PET-OMAD-S (machine-learned potential) run on YAgS2 (P2/m) finished: average volume per atom = 22.4 Å^3/atom
BEEF-vdW run on NiAl2S4 (No. 12) finished: formation energy per atom = -0.88 eV atom⁻¹
Hartree-Fock run on CaGaH5 (No. 216) finished: computed Eg^dir = 10.53 eV
PET-OMAD-S (machine-learned potential) run on RbLaSe2 (P-3m1) finished: elastic stiffness c44 = 14.82 GPa, Voigt-Reuss-Hill Poisson ratio ν_VRH = 0.321, vL (polycrystal) = 3.150 km s⁻¹, shear sound speed (polycrystalline) = 1.617 km s⁻¹, Debye temperature (elastic) = 167.2 K
r2SCAN run on RuIrPbO6 (No. 149), at 8 GPa finished: computed band gap Eg = 0.00 eV
PET-OMat-S (machine-learned potential) run on Cu2As (No. 129) finished: average volume per atom = 14.3 Å^3/atom [observed: volume 14.21 Å³/atom (diffraction)]
r2SCAN-L run on LaZnGe2Si (No. 107) finished: D(E) averaged from about 0.2 eV below to about 0.2 eV above EF = 0.340 states/eV per atom
HSE06 run on BiCuO4 (No. 65) finished: computed band gap Eg = 0.00 eV
OFR2 run on Ni5Al3 (No. 65) finished: average volume per atom = 11.3 Å^3/atom
RS-DDH run on ordered AlAs0.25Sb0.75 (No. 115), under uniaxial strain of +1% in the [100] direction finished: computed Eg^dir = 1.350 eV
MACE-MPA-0 (machine-learned potential) run on ScV3O6 (No. 146) finished: wavenumber of the lowest-lying optical phonon at the Brillouin zone centre (negative if imaginary) = 173.4 1/cm
r2SCAN+rVV10 run on Cd4MnSe2Te3 (No. 44) (remark: not the ground state) finished: largest on-site spin moment = 4.552 μB
PBEsol run on ordered ZnS0.5Se0.25Te0.25 (No. 6), uniaxial [100] strain of +1.6%, laterally clamped (remark: without LO-TO splitting) finished: top zone-centre optical mode = 304 1/cm
r2SCAN run on NiAs-type ScTe (P63/mmc), -2% biaxial strain in the (11-20) plane finished: wavenumber of the lowest-lying optical phonon at the Brillouin zone centre (negative if imaginary) = 123.0 1/cm
r2SCAN run on TiSi2 (Cmcm), on the lattice of ZrSi2 finished: ⟨dNN⟩ = 2.587 angstrom, average of the 10 shortest interatomic distances from the Ti site = 2.815 angstrom
PBEsol+SOC run on SrYO4 (No. 8) (remark: doubtful: a missing or small moment may come from starting with too little spin, or none) finished: computed band gap Eg = 0.00 eV